compound & space group & case & experimental value & theory & remark & result \\
\hline
InRhBr₆ & C2 & nanosheet, 1 layer thick & - & sX-LDA & - & calculated lowest direct bandgap 3.267 eV \\
NbW₃S₂Se₆ & Imm2 & neutral Se on the W site (next to 4 S and 2 Se), cell size N_atoms = 24 & - & r2SCAN+D3(BJ) & - & mean outward relaxation of the nearest neighbours around the defect 0.133 Å; maximum change in position of a host atom 0.169 Å \\
V₅Al₄ & I4/mmm & substitutional Ti impurity at the vanadium site (next to 6 Al and 6 V), substitution level 1/15 & - & DFT-HSE06 & - & DOS near E_F (about ±0.4 eV) 0.414 states/eV per atom \\
Co2N & Pnnm & - & a = 4.606 Å (X-ray powder photographs, on the paper's own axes), density = 7.66 g/cm³ (X-ray density) & DFT-PBEsol & - & a-axis lattice constant 4.222 Å; cell length b 4.485 Å; lattice constant c 2.792 Å; ρ 8.284 g/cm3; ⟨d_NN⟩ 1.848 Å; minimum atomic pair distance r_min 1.848 Å \\
Mn₄GaGe & Cmcm & - & - & DFT-PBEsol & - & magnetic moment per atom 1.17 μB/atom \\
MgInSnBi & P4mm & - & - & DFT-r2SCAN & - & average volume per atom 26.9 Å³/atom \\
RbSc5Te4Se4 & Cm & - & - & SOGGA & doubtful: it includes the strain energy of another functional's geometry & energy relative to the composition-weighted average of RbSc₅Te₈ and RbSc₅Se₈ in their C2/m forms 11.66 meV/atom \\
AgCuSnTe₃ & P2₁/m & neutral Cu on the Te site (next to 3 Ag, 2 Sn and 1 Te), vs. pure elements, 24 atoms/cell & - & DFT-HSE06 & doubtful: it includes the strain energy of another functional's geometry & ΔE_f 0.43 eV \\
CrRh₂(0001) surface & P6₃/mmc & 19.1 Å slab & - & DFT-r2SCAN & - & DOS near E_F (about ±0.2 eV) 0.736 states/eV per atom \\
TiAu₂Zn₂(001) surface & Cmcm & 8.6 Å slab & - & vdW-DF-cx & - & work function 4.00 eV \\
CsAgCl2 & Cmcm & (001) surface, 11.1 Å film & - & DFT (LDA) & - & ionization potential (IP) 5.75 eV \\
LiVSi2O6 & C2/c & (001) surface, 9.9 Å film & - & SevenNet-0 (machine-learned potential) & - & surface energy 1.09 J/m^2 \\
LiI & Fm-3m & - & formation enthalpy = -271 kJ/mol (cubic) & PET-MAD-S 1.6 (machine-learned potential) & - & formation enthalpy -1.51 eV atom⁻¹ \\
La₄Au₃Li & Pmm2 & - & - & BEEF-vdW & - & DOS near E_F (about ±0.4 eV) 1.134 states/eV per atom \\
Ti2NbGe & P21/m & - & - & DFT-r2SCAN & - & mean nearest-neighbour (NN) distance of titanium for a coordination number of 11 2.843 Å; mean nearest-neighbour (NN) distance of niobium for a coordination number of 11 2.832 Å \\
AcHO₂(100) surface & P2₁/m & 13.0 Å slab & - & DFT-PBEsol & - & ionization potential (IP) 4.47 eV \\